Experimentally, unstrained MoN (P63mc) has a volume of 10.01 Å³/atom (diffraction). When δ-molybdenum mononitride (space group P6_3mc) (uniaxial strain ∥ [0001]: -1%) is calculated with PBE, the volume is 10.1 A^3/atom. We ran LDA on Cu2OSe (space group P3m1) and found that its D_calc is 6.509 g/cm3, its mean NN distance is 1.992 Å, its lattice constant a is 3.516 Å, its length of lattice vector c is 15.87 Å and its O-site bond distance averaged over the first neighbor shell is 2.006 Å. Measurements on Sb2S3 (Pnma) find a smallest direct gap of 1.72 eV (single crystal, direct, optical absorption). When antimony sulfide (Sb2S3) (space group C2/m) is calculated with HSE06, the calculated lowest direct band-gap energy E_dir is 1.761 eV. When stannous sulfate (SnSO4) (space group Pnma) is calculated with PBE, the calculated lowest direct band-gap energy E_dir is 3.921 eV. When MgHfNb2 (space group Pmm2) (pressure: 8 GPa) is calculated with PBEsol, the volume is 17.9 A^3/atom. When L10 NiFe (space group P4/mmm) ((100) plane strained biaxially by +3%, remaining dimensions unchanged) is calculated with EAM (force field), the strain energy per atom is 19.63 meV atom⁻¹ and the ⟨σ∥⟩ (tension positive) is 8.554 GPa. We ran PBE+D3(BJ) on ordered W0.25Mo0.75S2 (space group P-6m2) (uniaxial strain ∥ [11-20]: +0.75%) and found that its lattice constant a is 3.151 Å, its length of lattice vector c is 24.14 Å, its D_calc is 5.796 g/cm3, its mean NN distance is 2.399 Å, its shortest bond length from W to its first coordination sphere is 2.404 Å and its distance from tungsten to the furthest atom in its first coordination sphere is 2.411 Å. When ordered RuGe0.5Si0.5 (space group P4/mmm) is calculated with r2SCAN, the volume is 13.0 A^3/atom. Experiment gives unstrained GeO2 (rutile, P42/mnm) a band gap of 4.6 eV. When germania (GeO2) (space group C2/c) (+1.6% biaxial strain parallel to (001)) is calculated with mBJ, the calculated lowest direct band-gap energy E_dir is 5.784 eV. We ran MACE-MPA-0+D3(BJ) (machine-learned potential) on ordered Mg0.5Zn0.5Te (space group P3m1) (remark: without LO-TO splitting) and found that its highest optical phonon frequency at Γ is 257 cm-1. We ran rigid-ion Morse (force field) on Ba2ZrTiO6 (space group Amm2) (+1% biaxial strain parallel to (100)) (remark: doubtful) and found that its volume is 14.0 A^3/atom. When NbOsO4 (space group Cmmm) (uniaxial strain ∥ [100]: -1%) is calculated with PBE, the volume is 11.4 A^3/atom.